Calculated properties

crystal & space group & system & functional & remark & result & lab value \\
\hline
β-GaS & P63/mmc & - & HSE06 & - & calculated band gap 2.30 eV & band gap 2.59 eV (hexagonal, indirect) \\
L12 lanthanum tristannide & Pm-3m, no. 221 & - & PBE & - & density 7.35 g/cm³; energy above competing phases -22 meV/atom; cohesive energy 4.01 eV/atom; states at Fermi level 0.76 per eV per atom & - \\
Pr2Ni3Ge5 & Ibam, no. 72 & - & r2SCAN & 4f levels left out & calculated band gap 0.00 eV & - \\
Ni3Be & Pm-3m, no. 221 & (111)-oriented surface & PBE & - & surface energy 1.90 J/m² & - \\
NdAuO2 & P63/mmc, no. 194 & - & r2SCAN & - & volume 18.5 Å³ per atom & - \\
β-tungsten carbide & - & - & r2SCAN & - & calculated band gap 0.00 eV & band gap 0 eV (cubic, a metal, no gap) \\
CaPdH & Cmcm & (041) surface & r2SCAN & - & work function 3.26 eV & - \\
ilmenite-type ZnTiO3 & R-3 & - & HSE06 & - & calculated band gap 4.86 eV & band gap 3.1 eV \\
alpha-lithium gallium oxide & - & - & r2SCAN & - & net magnetic moment 0.00 μB per atom & - \\
Cd2ZnTeO6 & P21/c, no. 14 & - & r2SCAN & - & calculated band gap 1.72 eV & - \\
Si-polar 3C-SiC(111) surface with a mixed 2:1 F/Cl termination & - & - & PBEsol & - & grafting energy -0.951 eV per site & - \\
Hg knocked out of GaP at −2% strain & - & - & PBEsol Born-Oppenheimer dynamics with relativistic knock-on kinematics & - & least electron energy that displaces 433 keV & - \\
TlCaI3 & Pnma, no. 62 & - & r2SCAN+rVV10 & - & formation energy -1.40 eV per atom & - \\
CaLuPt & Cmcm, no. 63 & (010)-oriented surface & r2SCAN+rVV10 & - & work function 2.74 eV & - \\
Si:B ([B] = 10^19.8 cm⁻³) grown at 1000 °C & - & - & HSE (25% exact exchange in Si, 33% in Ge) defect energies with mass action & in holes, at the solubility limit & log10 of the doping limit per cm³ 19.27 & - \\
ThScGe4 & Amm2, no. 38 & (102)-oriented surface & r2SCAN & - & surface energy 1.00 J/m² & - \\
ZnTe doped with phosphorus (10^16.9 cm⁻³) and chlorine (10^17 cm⁻³) at a growth temperature of 400 °C and an anion share of 0.3 & - & - & VASP (PBEsol) & - & log10 of the holes per cm³ 15.54; acceptor level 0.0447 eV; log10 of the compensating charge per cm³ 17; supersaturation 0.573 eV & - \\
CaAlSiH & P3m1, no. 156 & species: H2 & r2SCAN & - & energy to give off H2 1.13 eV per molecule; mass that the first step gives off as H2 1.05 % & - \\
Pb2GaF7 & P-1, no. 2 & element: F, temperature: 800, vacancies: 0 & PET-MAD, by classical dynamics & an upper limit & log10 of F's tracer diffusion coefficient (or its upper limit) at 800 K in the perfect crystal, in dynamics under a universal potential -6.24 cm²/s; log10 of F's ionic conductivity (or its upper limit) at 800 K in the perfect crystal, in dynamics under a universal potential -1.36 S/cm & - \\
Li-doped Cu2O (10^19.6 cm⁻³) grown at 600 °C with an anion share of 0.65 & - & - & VASP (PBEsol with hybrid band edges) & - & acceptor level 0.145 eV; log10 of the solubility per cm³ 20.43; supersaturation -0.144 eV & - \\
Si: silicon with 2 Al and 1 As added, and 1 Si removed, in charge state +2, structure 5f7b4d & - & - & our DFT code (PBEsol) & - & energy from the start -0.13 eV & - \\
indium(III) fluoride (InF3) & R-3c, no. 167 & - & r2SCAN+rVV10 & - & density-of-states mass of the electrons 0.49 mₑ; electron mass in the lightest direction 0.46 mₑ; electron mass in the heaviest direction 0.52 mₑ; electrons' distance to the next band at their edge 5.00 eV; density-of-states mass of the holes 22.87 mₑ; hole mass in the lightest direction 6.14 mₑ & - \\
CrB-type calcium monosilicide & - & - & r2SCAN+rVV10 & - & volume 23.5 Å³ per atom & volume 24.22 Å³/atom (diffraction) \\
+1% strained surface of NC–Si(O)–NH–Si–Cl dimers & - & - & VASP (PBE, half hole) & - & N 1s shift -0.94 eV; Si 2p shift of the left atom 1.51 eV; Si 2p shift of the right atom 1.32 eV & - \\
MgVIr2 & Fm-3m, no. 225 & - & PBEsol & the magnetic order is undecided & net magnetic moment 0.22 μB per atom & - \\
lead(IV) oxide (PbO2) & Fm-3m, no. 225 & - & r2SCAN+rVV10 & - & density 10.67 g/cm³; energy above competing phases 103 meV/atom; cohesive energy 3.86 eV/atom; states at Fermi level 0.12 per eV per atom & PbO2 (P42/mnm): density 9.4 g/cm³ (298 K), cohesive energy 970.7 kJ/mol (298 K) \\
HfO2: monoclinic HfO2 with 1 C and 1 F added, and 3 O removed, in charge state −1, structure 676e54 & - & - & r2SCAN & - & energy from the start -0.99 eV & - \\
NpAl4 & Imma, no. 74 & - & r2SCAN & - & formation energy -0.32 eV per atom & - \\
K8OBr6 & Fm-3m, no. 225 & - & r2SCAN & - & density 2.41 g/cm³; energy above competing phases 11 meV/atom; cohesive energy 2.99 eV/atom & - \\
ArTl2ThN2 & R-3m, no. 166 & - & r2SCAN+rVV10 & - & density 7.89 g/cm³; energy above competing phases 160 meV/atom; cohesive energy 4.02 eV/atom & - \\
ThAgAu2 & Pmmn, no. 59 & (001)-oriented surface & RPBE & - & adsorption energy of OH by RPBE -1.66 eV & - \\
La6Sc3Ni6H & R-3, no. 148 & spin-paired calculation & r2SCAN & - & formation energy -0.30 eV per atom & - \\